First-principles data

B1WC predicts that delafossite AlAgO<sub>2</sub> (R-3m, No. 166) ((10-10) biaxial strain, ε<sub>∥</sub> = +2.4%, ε<sub>⊥</sub> = 0) has a calculated minimum direct energy gap of 4.154 eV, an elastic strain energy of 17.22 meV/atom and a ⟨σ<sub>∥</sub>⟩ (tension positive) of 10.46 GPa.
DFT (PBEsol) predicts that YPb<sub>2</sub> intermetallic (Cmcm, No. 63) (+1.5% equibiaxial strain in (100)) has an elastic strain energy of 3.531 meV/atom and a ⟨σ<sub>∥</sub>⟩ (tension positive) of 1.328 GPa.
M08-SO predicts that the hafnium tin oxide HfSnO<sub>4</sub> (I-4m2, No. 119) has a calculated minimum direct energy gap of 8.232 eV.
As measured, unstrained SnO2 (tetragonal, P42/mnm) has a band gap of 3.6 eV. HSE06 hybrid DFT predicts that rutile SnO<sub>2</sub> (P4<sub>2</sub>/mnm, No. 136) (+1.2% strain applied along the [100] axis) has a calculated E<sub>gap</sub> of 2.8 eV.
In experiments on NaAlH4 (I41/a), the volume is 11.92 Å³/atom (diffraction). optB88-vdW gives the sodium aluminum hydride NaAlH<sub>4</sub> (Cmcm, No. 63) an average volume per atom of 13 Å3/atom.
r2SCAN meta-GGA predicts that GaCu<sub>2</sub>BO<sub>4</sub> (I-4, No. 82) has a theoretical density of 5.784 g/cm³, a ⟨d<sub>NN</sub>⟩ of 1.684 Å, a cell parameter a of 4.453 Å, a unit cell dimension c of 7.863 Å and an average bond length from Cu to its 4 closest atoms of 2.101 Å.
DFT (PBEsol) gives CuLa<sub>2</sub>LiO<sub>2</sub>Se<sub>2</sub> (P-4m2, No. 115) (remark: without LO-TO splitting) a top zone-centre optical mode of 453 cm⁻¹.
DFT (PBEsol) gives CoGeSTe (Cm, No. 8) an average volume per atom of 19 Å3/atom.
DFT (PBEsol) predicts that KCu4S3 (P4/mmm) has an average volume per atom of 17 Å3/atom.
DFT-LDA gives the tin lead gold iodide SnPbAuI<sub>7</sub> (P1, No. 1) (remark: doubtful: it includes the strain energy of another functional's geometry) a formation energy per atom of -0.7 eV atom⁻¹.
Experiment gives NiWO4 (P2/c) a highest zone-centre phonon of 887 cm⁻¹ (powder, Raman scattering). HSE06 hybrid DFT gives the nickel tungsten oxide NiWO<sub>4</sub> (P2/c, No. 13) (remark: not the ground state; without LO-TO splitting) a top zone-centre optical mode of 915 cm⁻¹.
r2SCAN meta-GGA predicts that Bi2O2Se (I4/mmm) (+3% shear strain between [001] and [110]) (remark: without LO-TO splitting) has a top zone-centre optical mode of 435 cm⁻¹.
r²SCAN+rVV10 gives the barium aluminum niobium oxide Ba<sub>2</sub>AlNbO<sub>6</sub> (P4/mmm, No. 123) (remark: doubtful) a CBM effective mass of 0.44 m₀.
DFT (PBEsol) gives GaIn<sub>2</sub>P<sub>2</sub>As (I-4m2, No. 119) (+1.5% equibiaxial strain in (001)) (remark: without LO-TO splitting) a top zone-centre optical mode of 318 cm⁻¹.
DD-PBE0 gives AlSiP (R3m) a calculated E<sub>gap</sub> of 1.6 eV.
r2SCAN meta-GGA predicts that Mg2Cu3In (Cmmm) has a K<sub>0</sub> of 86 GPa.